First-principles data

PBE+D3(BJ) predicts that Bi2S3Sb2Se3 (R3m, No. 160) (+1.5% uniaxial strain along [1-100]) has a unit-cell parameter a of 4.056 Å, a lattice constant c of 55.28 Å, a ρ_calc of 6.352 g/cc, a mean nearest-neighbour (NN) spacing of 2.784 Å, a distance from sulfur to the closest atom in its first coordination shell of 2.680 Å and a first-shell S bond distance (max.) of 2.744 Å.
PBEsol0 predicts that BaNaAgSnSe4 (C2) (at 4 GPa) has a theoretical minimum vertical band gap of 2.637 eV.
MACE-MPA-0 (machine-learned potential) predicts that Ga2Y (P6/mmm, No. 191) has a C44 of 57.09 GPa, a Poisson's ratio (Voigt–Reuss–Hill average) of 0.211, a longitudinal acoustic velocity (polycrystalline average) of 4.907 km s⁻¹, a shear sound speed (polycrystalline) of 2.968 km s⁻¹ and a ΘD (elastic) of 353.1 K.
DFT-PBEsol gives ZnReS4 (P2/m) a DOS near EF (about ±0.2 eV) of 0.463 states/eV per atom.
rev-vdW-DF2 gives PdPtSe3Te (Pc, No. 7) (+3% biaxial strain in the (001) plane, other dimensions held) a mean nearest-neighbour (NN) spacing of 2.497 Å, a distance from tellurium to the closest atom in its first coordination shell of 2.594 Å and a first-shell Te bond distance (max.) of 2.646 Å.
PBE+D4 gives AlAsIn5P5 (P3m1, No. 156) an electron effective mass of 0.06 m_0.
DFT-PBEsol gives zinc-blende ZnS (F-43m, No. 216) (+2.4% uniaxial strain along [111], other dimensions held) a strain energy per atom of 4.477 meV/atom and a longitudinal stress in uniaxial tension (+) or compression (−) of 3.323 GPa.
PBE+U predicts that Mn2NaO4Sc (P4/nmm, No. 129) has a ΔEf of -2.26 eV/atom.
SevenNet-l3i5 (machine-learned potential) predicts that N3NbTi2 (P-3m1, No. 164) has a ΔEf of -1.49 eV/atom.
PET-OMAD-S (machine-learned potential) predicts that indium monophosphide (P6_3/mmc, No. 194) has an average volume per atom of 20.7 Å³ per atom. In the lab, InP (F-43m) shows a volume of 25.41 Å³/atom (diffraction).
PW91 predicts that zinc-blende BP (F-43m) (+2.4% biaxial strain in the (001) plane) has a theoretical minimum vertical band gap of 3.037 eV. Experiment gives BP (F-43m) a smallest direct gap of 4.25 eV (film, photo- and electroreflectance).
DFT-PBEsol predicts that bismuth(III) chloride (Pm-3m, No. 221) (-2% biaxial strain in the (001) plane) has a strain energy per atom of 10.46 meV/atom and an average in-plane stress (σxx + σyy)/2 (tensile > 0) of -2.274 GPa.
PET-OMAD-S+D3(BJ) (machine-learned potential) predicts that ScInN2 (P3m1) has a C44 of 43.87 GPa, a Poisson's ratio (Voigt–Reuss–Hill average) of 0.362, a longitudinal acoustic velocity (polycrystalline average) of 6.121 km s⁻¹, a shear sound speed (polycrystalline) of 2.846 km s⁻¹ and a ΘD (elastic) of 391.7 K.
SevenNet-l3i5 (machine-learned potential) predicts that F6NaPb2Rb (P4/mmm, No. 123) (remark: doubtful: it relaxed to a cell whose proportions differ from the given one's by over 8%) has a minimum optical phonon frequency ω_min at the Γ point (imaginary modes negative) of -109.3 1/cm.
PET-OMat-S (machine-learned potential) gives CdHgBe2S4 (P3m1) a G_VRH of 26.27 GPa, an E_VRH of 69.23 GPa, a C11 of 84.78 GPa, a C12 of 42.37 GPa, a C13 of 44.78 GPa and a C33 of 157.3 GPa.
MACE-MPA-0+D3(BJ) (machine-learned potential) predicts that GeO4Ti (F-43m, No. 216) (at 4.5 GPa) has a minimum optical phonon frequency ω_min at the Γ point (imaginary modes negative) of -143.4 1/cm.
vdW-DF2 gives manganese monotelluride (Cmc2_1, No. 36) (remark: doubtful) a directional harmonic mean hole mass ⟨1/mh*⟩⁻¹ of 1.515 m_0. Experimentally, MnTe (hexagonal, P63/mmc) has a hole mass of 0.47 m_e (5e+19 carriers per cm³, 77 to 240 K, p-type, from thermopower).
HSE06@PBE predicts that Al3GaIn2N6 (Cm, No. 8) has a theoretical minimum vertical band gap of 2.880 eV.
DFT-PBEsol predicts that F3Li2Na (P2/m, No. 10) (+1% biaxial strain in the (010) plane) has an electron effective mass of 0.72 m_0.
DFT (LDA) predicts that hexagonal diyttrium dioxide sulfide has a directional harmonic mean hole mass ⟨1/mh*⟩⁻¹ of 0.970 m_0.
r²SCAN+D3(BJ) predicts that AlGa4In3Te8 (P3m1, No. 156) (remark: doubtful: it includes the strain energy of another functional's geometry) has a ΔEf of -0.42 eV/atom.
PBE+D3(BJ) gives In2SSe2 (P-3m1) a ΔEf of -0.52 eV/atom.
DFT-PBEsol gives SnGeO4 (P-421m) an average volume per atom of 10.8 Å³ per atom.
SCAN gives MoS4Sn (P-4m2, No. 115) a theoretical VBM–CBM gap of 0.00 eV.
PET-OMAD-S+D3(BJ) (machine-learned potential) gives Al2AsSb (P3m1) (-1% uniaxial strain along [1-100]) an average volume per atom of 25.0 Å³ per atom.
DFT-PBEsol gives Cd3In2Pt3 (Pmm2, No. 25) a DOS near EF (about ±0.2 eV) of 0.349 states/eV per atom.
PBE+D3(BJ) gives MoReS3Se (P-6m2) an average volume per atom of 17.5 Å³ per atom.
DFT (r2SCAN) gives Ba2F6Sr (P-3m1, No. 164) (+3.38% shear strain between [0001] and [11-20]) (remark: doubtful) a directional harmonic mean hole mass ⟨1/mh*⟩⁻¹ of 5.598 m_0.
DFT-PBE predicts that MnP-type platinum monosilicide (-1.2% biaxial strain in the (001) plane) has an average volume per atom of 15.2 Å³ per atom. Measurements on unstrained PtSi (Pnma) find a volume of 14.95 Å³/atom (diffraction).
BLYP predicts that fcc platinum has an average volume per atom of 16.6 Å³ per atom. In experiments on it, the volume is 15.08 Å³/atom (diffraction).
DFT-PBE predicts that NbO5Ta (Pm, No. 6) (+2% biaxial strain in the (001) plane) has a theoretical minimum vertical band gap of 2.084 eV.
SevenNet-l3i5 (machine-learned potential) gives ordered Hf0.5Zr0.5 (P-6m2, No. 187) (+2% biaxial strain in the (0001) plane) (remark: without LO-TO splitting) a highest-frequency Γ mode without LO–TO splitting of 118 1/cm.